Calculated properties

DFT (PBEsol) predicts that Ta2VMo3 [R-3m] has a ΔEf of 0.0 eV/atom. HSE06 hybrid DFT predicts that the (100) surface of Cs2MnF2Cl4 [I4/mmm] (film thickness 10.3 Å) has a largest local spin magnetic moment μ_spin of 2.837 Bohr magnetons. r2SCAN meta-GGA predicts that Zr4Nb4Ni [I4/mmm] (remark: doubtful: the cell and its end members may not have kept one structure) has an alloy formation enthalpy from the I4/mmm parent compounds Zr8Ni and Nb8Ni of 127.6 meV atom⁻¹. rev-vdW-DF2 gives rhombohedral MoS2 an atomic volume of 18 Å³/atom. When it is measured, the volume is 17.73 Å³/atom (diffraction). HSE06 hybrid DFT gives the (100) surface of ZnSe [Pmmn] (film thickness 6.0 Å) an ionisation energy of 6.5 eV. When ZnSe (phase not stated) is measured, the ionisation energy is 6.82 eV (photothreshold). HSE06 hybrid DFT predicts that Au3Al3Se5S [Cm] has a B0 of 70 GPa. DFT (PBEsol) predicts that antifluorite K2O [Fm-3m] has an atomic volume of 21 Å³/atom. Experimentally, it has a volume of 22.22 Å³/atom (diffraction). r2SCAN+D3(BJ) gives a two-dimensional structure of AgGaP2S6 [C2] (2 layers thick) a conduction band minimum below the vacuum level of 4.4 eV.